compound	space group	system	method	remark	result	experimental value
HfTi₂Al₄	I4/mmm	-	r²SCAN	-	volume 17 Å^3/atom	-
CoCu₂Al₂	I4mm	manganese substituting for cobalt, site fraction 1/5	GGA-PBEsol	-	ΔE_sub 0.6 eV	-
VMo2	Cmcm	(010) surface, 6.5 Å film	vdW-DF2	doubtful: the k-mesh, or the interpolation on it, may be too coarse	near-Fermi-level density of states (DOS, window half-width ≈ 0.2 eV) 1.319 states/eV per atom	-
Zr₃Nb₂CN₄	Cm	neutral zirconium vacancy defect (site 2 of 3), supercell size: 30 atoms	r²SCAN	-	near-Fermi-level density of states (DOS, window half-width ≈ 0.4 eV) 0.277 states/eV per atom	-
NbPtGe(010) surface	P2₁/m	d_slab = 7.8 Å	r²SCAN	-	calculated E_gap 0.0 eV	bulk NbPtGe (Pnma): band gap = 0 eV (metallic, no gap)
CoCu3Al6	P3m1	(11-20) surface, 8.1 Å film	GGA-PBEsol	-	E_surf 1.5 J m-2	-
ordered Fe₂Se₁.₅S₁.₅	R32	-	PBEsol+SOC	-	near-Fermi-level density of states (DOS, window half-width ≈ 0.4 eV) 0.819 states/eV per atom; maximum atom-resolved spin moment 0.643 Bohr magnetons; largest magnitude of the atomic orbital moment μL 0.033 Bohr magnetons	-
MgYScAl	F4̄3m	-	GGA-PBEsol	-	heat of formation -0.3 eV atom⁻¹	-